DFT results

At the PW91 level, a (11-20)-oriented delta-AuSn surface [P63/mmc] (8.6 Å thick) shows a density of states within about 0.2 eV of the Fermi level of 0.418 states/eV per atom.
According to PBEsol, a (10-10)-oriented Pt2Al3 surface [P-3m1] (3.6 Å thick) has a work function of 4.63 eV.
At the PBE0@PBE level, the (100) surface of HfO2 [P42/nmc] (10.7 Å film) shows an ionization potential of 7.29 eV.
Experimentally, Cu2SnS3 (Cc) has an ionisation energy of 5.18 eV (powder, photoemission yield spectroscopy). At the PBE level, a (010)-oriented dicopper tin trisulfide surface [Cc] (11.4 Å thick) shows an ionization potential of 4.94 eV.
According to PBEsol, the (11-20) surface of MgZnO2 [P3m1] (6.5 Å film) has a surface energy of 1.23 J/m².
According to PBEsol, fluorite-type AuGa2 has a density of states within about 0.2 eV of the Fermi level of 0.327 states/eV per atom and a mean Fermi velocity of 11.24 10⁵ m/s.
According to optB88-vdW, the neutral Va_Li defect (next to 8 Li) in Li3Ag [Fm-3m] (calculated in a cell of 32 atoms) has a density of states within about 0.4 eV of the Fermi level of 0.349 states/eV per atom.
According to PBE, a (100)-oriented In2GaP3 surface [Imm2] (8.1 Å thick) has a calculated smallest direct gap of 1.442 eV.
At the PBE level, a (110)-oriented Ni3Cd2Sn2 surface [C2/m] (7.7 Å thick) shows a calculated band gap of 0.00 eV.
At the MACE-MPA-0 (machine-learned potential) level, Pb2SeTe [R-3m] shows a formation energy of -0.50 eV per atom.
According to PBE, SnSSe [Imma] has a calculated smallest direct gap of 0.472 eV.
According to PBE, a (10-10)-oriented wurtzite indium nitride surface [P63mc] (9.3 Å thick) has an ionization potential of 5.14 eV.
According to r²SCAN, ordered LiTa0.25Nb0.75O3 [R3] has a density of 5.350 g/cm³, a mean distance to the nearest neighbour of 1.920 Å, a lattice constant a of 5.133 Å, a lattice constant c of 27.72 Å, a mean distance from Nb to its 6 nearest neighbours of 2.003 Å and a mean distance from Ta to its 6 nearest neighbours of 2.002 Å.
At the r²SCAN level, a (110)-oriented ordered Sc0.8Al0.2N surface [I4/mmm] (6.6 Å thick) (remark: doubtful: it includes the strain energy of another functional's geometry) shows a surface energy of 1.20 J/m².
At the r²SCAN level, the neutral Va_Ti defect in TiPtSi [Pnma] (24-site supercell, all Δμ = 0 relative to the elemental phases) shows a formation energy of 3.10 eV.
According to PET-MAD-S 1.6 (machine-learned potential), AlIn2Ga3P6 [Cm] has a shear modulus (Hill average) of 40.74 GPa, a Young's modulus (Hill average) of 102.7 GPa, a highest zone-centre vibration of the computed cell of 473.3 cm⁻¹, an energy of mixing from InGaP2 and AlGaP2 in the Cm structure of -1.437 meV/atom, a Poisson's ratio (Hill average) of 0.261 and a Vickers hardness (empirical estimate) of 6.151 GPa.
According to WC, the Cd_Tl defect in NaTlIn2C2 [P-6m2] (sublattice concentration 1/4) has a density of states within about 0.4 eV of the Fermi level of 0.283 states/eV per atom.
According to rSCAN, a (0001)-oriented Mo3TlTe3 surface [P63/m] (9.2 Å thick) has a calculated band gap of 0.19 eV.
According to PBEsol, the neutral Va_O defect (next to 2 Ti and 1 Zr) in ordered Zr0.5Ti0.5O2 [I-4m2] ((001)-oriented, in-plane biaxial strain of -1%, supercell size 30 atoms) (remark: doubtful: the moment doesn't fit the electron count, so bands are partly filled on this k-mesh) has a net spin moment of the cell of 1.112 μB and a largest spin moment on one atom of 0.231 μB.
According to revTPSS, ordered AlP0.75As0.25 [Amm2] has a volume of 21.2 Å³ per atom.
According to PBEsol, a (010)-oriented NbWMoC3 surface [Amm2] (4.4 Å thick) has a density of states within about 0.2 eV of the Fermi level of 0.677 states/eV per atom.
According to PBE+D3(BJ), the (11-20) surface of GaAl2PAs2 [P3m1] (5.9 Å film) has an ionization potential of 5.33 eV.
According to PET-OMAD-S (machine-learned potential), ordered GaAlSe1.5S1.5 [Cm] has a formation energy of -0.73 eV per atom.
At the rev-vdW-DF2 level, ordered W0.25Mo0.75Se0.25S0.25Te1.5 [Pm] shows a mean distance from Se to its 3 nearest neighbours of 2.551 Å and a mean distance from S to its 3 nearest neighbours of 2.433 Å.
In experiments on MgGeO3 (Pbca), the optical gap is 5.68 eV (polycrystal, 295 K, diffuse reflectance). According to HSE06@PBE, clinoenstatite-type magnesium metagermanate has a calculated smallest direct gap of 4.662 eV.
According to PBE, a neutral Zr vacancy (3-fold site) in ZrMoN2 [P-6] (36-atom cell) has a density of states within about 0.4 eV of the Fermi level of 0.248 states/eV per atom.
At the PBE level, the (010) surface of TiTaAl4 [Amm2] (5.9 Å film) shows a mean distance to the nearest neighbour of 2.760 Å, a distance between the film's outermost nuclei of 4.136 Å and a shortest distance between two atoms of 2.696 Å.
At the PBE level, the (100) surface of Ru2GeSi [P21] (4.8 Å film) shows a surface energy of 1.65 J/m².
At the SCAN level, the (11-20) surface of Sc3AlN4 [R-3m] (7.8 Å film) shows a calculated band gap of 0.57 eV.
As measured, In0.5Al0.5P (alloy, F-43m) has a smallest direct gap of 2.61 eV (film, 6e+17 carriers per cm³, p-type cladding layer in laser structure, photoreflectance). According to LDA, a (110)-oriented ordered In0.5Al0.5P surface [Pmc21] (10.4 Å thick) has a calculated smallest direct gap of 1.461 eV.
At the r²SCAN level, a (100)-oriented RbO surface [Immm] (4.2 Å thick) shows a surface energy of 0.40 J/m².
According to PBE, K2Zn2O3 [P21/c] (remark: doubtful: it includes the strain energy of another functional's geometry) has a formation energy of -1.34 eV per atom.